DFT results

CsSiS$_{3}$ (P$\bar{1}$); BLYP; theoretical minimum direct band gap 2.515 eV
hexagonal gallium sesquisulfide, under biaxial strain of -1% in the (0001) plane; DD-r2SCANH; theoretical minimum direct band gap 3.508 eV [expt.: unstrained Ga2S3 (monoclinic, Cc): band gap 3.05 eV (single crystal, 300 K, thermoreflectance)]
InAlPAs (P3m1), -4.5% [1$\bar{1}$00] uniaxial strain; LDA; theoretical minimum direct band gap 0.842 eV
Ba$_{2}$CdIn$_{2}$O$_{6}$ (C2/m); r2SCAN+D3(BJ)-ATM; theoretical minimum direct band gap 1.603 eV
MgZn$_{4}$Se$_{4}$Te (Cm); LDA; theoretical minimum direct band gap 1.124 eV
cadmium diarsenide (CdAs$_{2}$) (I4$_{1}$22); LDA; theoretical minimum direct band gap 0.837 eV
GaPbO3 (P-31m), on the lattice of AlPbO3; LDA; theoretical minimum direct band gap 1.163 eV
MgCdZnSe$_{3}$ (P1); evGW@r2SCAN; theoretical minimum direct band gap 3.088 eV
BaSrSe2O8 (R-3); HISS+SOC; theoretical minimum direct band gap 7.423 eV; hole conductivity effective mass (directional harmonic mean) 2.658 m_e; arithmetic mean of the Voigt and Reuss shear moduli 18.88 GPa; modulus of elasticity (Hill average) 49.34 GPa; second-order elastic constant C$_{11}$ 71.37 GPa; second-order elastic constant C$_{12}$ 37.70 GPa
Pb$_{3}$Sn$_{3}$SeS$_{5}$ (Cm), under biaxial strain of +0.75% in the (100) plane; LDA (remark: doubtful: the gap is so narrow that the bands may be crossed or inverted); theoretical minimum direct band gap 0.383 eV
Ga$_{3}$AlSbP$_{3}$ (Pm), with the lattice vectors of Ga$_{3}$AlSbAs$_{3}$; HISS; theoretical minimum direct band gap 1.159 eV
GaSeF (R3m), at 6 GPa; rVV10; theoretical minimum direct band gap 2.252 eV
KZnP (P6$_{3}$/mmc), with the lattice vectors of RbZnP; HSE06; theoretical minimum direct band gap 1.193 eV
FrRb$_{2}$Ag$_{3}$P$_{2}$ (R$\bar{3}$m); rMS-RPBEl; theoretical minimum direct band gap 1.645 eV
M'-type yttrium tantalate; sX-LDA; theoretical minimum direct band gap 5.776 eV [expt.: YTaO4 (C2/c): band gap 5.0 eV (transmittance)]
lanthanum fluoride selenide (LaSeF) (R$\bar{3}$m), with the lattice vectors of LaSF; TASK; theoretical minimum direct band gap 4.015 eV [expt.: unstrained LaSeF (P4/nmm): band gap 2.3 eV (powder, diffuse reflectance)]
KBa$_{2}$BiO$_{5}$ (Immm), under biaxial strain of -1% in the (010) plane; MN12-SX; theoretical minimum direct band gap 3.159 eV
Cs$_{2}$Sr$_{2}$PBi (P4mm); HSE06; theoretical minimum direct band gap 1.527 eV
Na$_{2}$PtS$_{2}$ (Cmc2$_{1}$); HSE06; theoretical minimum direct band gap 2.815 eV
K$_{4}$SnGeSe$_{2}$Te$_{2}$ (Pm); revM06; theoretical minimum direct band gap 3.010 eV
HgZn3S4 (P-43m); DD-r2SCANH; theoretical minimum direct band gap 2.758 eV
zinc-blende MgSe (F-43m), +2.4% biaxial strain in the (111) plane, other dimensions held; HSE06; theoretical minimum direct band gap 3.332 eV [expt.: unstrained MgSe (zincblende, F-43m): band gap 4.0 eV]
KLiO (Cmce), +0.75% [100]/[010] shear strain; evGW0@r2SCAN; theoretical minimum direct band gap 5.070 eV
Na6S2Se (I4/mmm); HSE06; theoretical minimum direct band gap 3.292 eV
Sn2OBr2 (C2/m); mBEEF; theoretical minimum direct band gap 2.758 eV
CsCuTe (P$\bar{6}$m2); CAM-B3LYP; theoretical minimum direct band gap 4.133 eV
Fr$_{2}$AsCl$_{5}$ (I4mm), (001)-plane biaxial strain: +1.5%, cell clamped out of plane; TASK; theoretical minimum direct band gap 4.370 eV
Cu$_{2}$ZnSiS$_{3}$Te (Cm); r²SCAN; theoretical minimum direct band gap 1.205 eV
RbInO2 (R3m), on the lattice of KInO2; HSEsol; theoretical minimum direct band gap 4.306 eV
CsKH$_{2}$I$_{4}$ (I422); M11-L; theoretical minimum direct band gap 4.058 eV
hafnium dioxide (HfO$_{2}$) (Pmn2$_{1}$); evGW0@PBEsol (remark: doubtful: the k-points may have missed a band edge, or a crossing of bands); theoretical minimum direct band gap 6.146 eV [expt.: HfO2 (monoclinic, P21/c): smallest direct gap 5.61 eV (powder, 300 K, diffuse reflectance)]
GaAlPBi (Pmm2); HSE06; theoretical minimum direct band gap 0.392 eV